ZnBeIBr3 [P1, No. 1]
functional: SevenNet-l3i5+D3(BJ) (machine-learned potential)
enthalpy of formation: -1.03 eV per atom

PtNiCu2 [Pmm2]
functional: PET-OMat-S (machine-learned potential)
cell volume per atom: 12.6 Å³/atom

ZnCaAsI [R-3m, No. 166]
functional: PET-OMat-S+D3(BJ) (machine-learned potential)
frequency of the lowest Γ-point optical mode (negative values denote imaginary frequencies): 30.47 cm^-1

K2SnSTe2 [P3m1]
functional: r2SCAN meta-GGA
cell volume per atom: 32.9 Å³/atom

Al5NAs4 [Imm2, No. 44]
functional: DFT (PBEsol)
cell volume per atom: 19.7 Å³/atom

gamma-TiAl [P4/mmm], -2% uniaxial strain along [001]
functional: BEEF-vdW
mean density of states in a window of roughly ±0.2 eV centred on E_F: 0.922 states/eV per atom
mean carrier speed at the Fermi energy: 3.594 10⁵ m/s
ΔE vs. the undeformed cell: 2.297 meV per atom
uniaxial stress (tension positive): -2.070 GPa

AgAu3Ti2 [P4mm, No. 99]
functional: DFT (PBEsol)
frequency of the lowest Γ-point optical mode (negative values denote imaginary frequencies): 64.81 cm^-1

wolframite-type ScTaO4 [P2/c], -2% uniaxial strain along [100]
functional: DFT (PBEsol)
ε_s: 23.6

Ga2AlIn5N8 [Cm, No. 8]
functional: r2SCAN+rVV10
enthalpy of formation: -0.42 eV per atom

CdNb2Cl6 [C2/m, No. 12]
functional: SOGGA
remark: doubtful: it includes the strain energy of another functional's geometry
enthalpy of formation: -1.10 eV per atom

Ba8NiPt3 [R-3m]
functional: SevenNet-0 (machine-learned potential)
enthalpy of formation: -0.56 eV per atom

PtHfSi [F-43m, No. 216]
functional: r2SCAN meta-GGA
remark: without LO-TO splitting
highest-frequency Γ mode without LO–TO splitting: 262 cm^-1

Pt2HfS4Se2 [P-3m1, No. 164]
functional: rVV10
hole conductivity effective mass (directional harmonic mean): 0.727 m₀
Hill shear modulus: 27.20 GPa
VRH-averaged elastic modulus E: 67.92 GPa
C11: 148.3 GPa
C12: 40.74 GPa

Ir2MoTi3 [Cmmm, No. 65], (001) plane strained biaxially by +0.5%
functional: MACE-MPA-0 (machine-learned potential)
remark: without LO-TO splitting
highest-frequency Γ mode without LO–TO splitting: 240 cm^-1

RuO4 [C2/c, No. 15], 6 GPa
functional: BEEF-vdW
cell volume per atom: 13.6 Å³/atom

cubic BAs [F-43m, No. 216], uniaxial [001] strain of -3%
functional: PBEsol+D3
cell volume per atom: 13.5 Å³/atom
observed: unstrained BAs (F-43m): volume = 13.63 Å³/atom (diffraction)

In6AlAs6Bi [R3m, No. 160]
functional: r2SCAN meta-GGA
frequency of the lowest Γ-point optical mode (negative values denote imaginary frequencies): 20.27 cm^-1

Au2CuSb2Sn [R3m, No. 160]
functional: DFT (PBEsol)
mean density of states in a window of roughly ±0.2 eV centred on E_F: 0.343 states/eV per atom

Cu6PdRh [P4/mmm, No. 123]
functional: DFT (PBEsol)
C44: 85.07 GPa
Poisson's ratio (Hill): 0.373

Al3PdY3Si2 [P-62m, No. 189]
functional: r2SCAN+SOC
computed bandgap energy: 0.00 eV

TiRu2Ge [Fm-3m]
functional: rev-vdW-DF2
cell volume per atom: 14.0 Å³/atom

GaIn4As5 [Imm2, No. 44]
functional: vdW-DF2
computed bandgap energy: 0.00 eV
observed: In0.8Ga0.2As (alloy, zinc blende, F-43m): band gap = 0.55 eV (film, 77 K, photoluminescence)

Al2Li2SeTe3 [C2, No. 5]
functional: HSE06 hybrid DFT
highest zone-center phonon frequency of the computed cell: 359.5 cm^-1

Ga4InMgS8 [F-43m, No. 216], uniaxial [111] strain of -3%
functional: r2SCAN meta-GGA
frequency of the lowest Γ-point optical mode (negative values denote imaginary frequencies): 67.82 cm^-1

Ti2Se [P63/mmc]
functional: PET-OMAD-S (machine-learned potential)
remark: without LO-TO splitting
highest-frequency Γ mode without LO–TO splitting: 328 cm^-1

HfO2 [P42/nmc, No. 137], 2.5 GPa
functional: vdW-DF3-opt1
cell volume per atom: 10.8 Å³/atom
observed: HfO2 (P21/c) at ambient pressure: volume = 11.53 Å³/atom (diffraction)

Pt4Au [C2/m]
functional: r2SCAN meta-GGA
enthalpy of formation: 0.02 eV per atom

BiCu2LiS4 [I-42m, No. 121], (001) plane strained biaxially by +1.5%
functional: DFT (PBEsol)
cell volume per atom: 20.6 Å³/atom

K2Sn2TeSe5 [P1]
functional: mBJ
remark: doubtful
conduction-band effective mass: 0.84 m₀

TlIrNbLi [F-43m, No. 216]
functional: BLYP
hole conductivity effective mass (directional harmonic mean): 0.259 m₀
Hill shear modulus: 33.17 GPa
VRH-averaged elastic modulus E: 91.85 GPa
C11: 166.3 GPa
C12: 115.5 GPa

Cu4Zr2Se3S3 [Cm]
functional: HSE06 hybrid DFT
D_calc: 5.198 g/cc
mean nearest-neighbor separation: 2.348 Å
unit-cell edge length a: 19.06 Å
b: 3.823 Å
unit-cell parameter c: 6.804 Å
conventional-cell β: 97.24 degrees

Nb7Ta2 [C2/m, No. 12]
functional: rev-vdW-DF2
mean density of states in a window of roughly ±0.4 eV centred on E_F: 1.397 states/eV per atom